Computed values

We ran GGA-PBEsol on Cu2Sn2Sr in C2/m, No. 12 (-1% [001] uniaxial strain) and found that its density of states within about 0.2 eV of the Fermi energy is 0.408 states/eV per atom, its strain energy Es is 0.602 meV atom⁻¹ and its uniaxial normal stress (compression negative) is -0.854 GPa.
We ran MACE-MPA-0 (machine-learned potential) on CsScTe2 in P63/mmc and found that its cell volume per atom is 36.6 Å³/atom.
When NiPt2Ru in Fm-3m, No. 225 is calculated with LDA (VWN), the magnetic moment per atom is 0.40 μB per atom.
When unstrained MgAl2O4 (Fd-3m) is measured, the volume is 9.42 Å³/atom (diffraction). We ran MACE-MPA-0 (machine-learned potential) on MgAl2O4 spinel in Fd-3m (+1.2% uniaxial strain along [111]) and found that its cell volume per atom is 9.8 Å³/atom.
We ran LDA on Mg2ScY3 in P4/mmm, No. 123 and found that its cell volume per atom is 26.2 Å³/atom.
When Al6BAs7 in R3m is calculated with r²SCAN+D3(BJ)-ATM, the hole effective mass mh* harmonically averaged over directions is 0.236 m_0.
We ran PET-MAD-S 1.6 (machine-learned potential) on FrInS2 in C2/c, No. 15 and found that its ΔEf is -1.13 eV atom⁻¹.
When Au2BGaS4 in I-4, No. 82 is calculated with GGA-PBEsol, the CBM effective mass is 0.12 m_0.